Formula & Symmetry & Method & Remark & Average volume per atom [Å³ per atom] & expt. \\
\hline
rocksalt SrO & - & LDA & - & 16.3 & volume 14.99 Å³/atom (diffraction) \\
MnFe$_5$GeGa & Amm2 & PBEsol & - & 11.4 & - \\
C$_5$H$_{10}$N$_{10}$O$_2$ & P-1 & r2SCAN+D3(BJ) & doubtful: the cell isn't fully relaxed & 10.1 & volume 10.41 Å³/atom (100 K, diffraction) \\
SnMgCa$_2$BaSiO$_8$ & P3 & MACE-MPA-0 (machine-learned potential) & - & 14.0 & - \\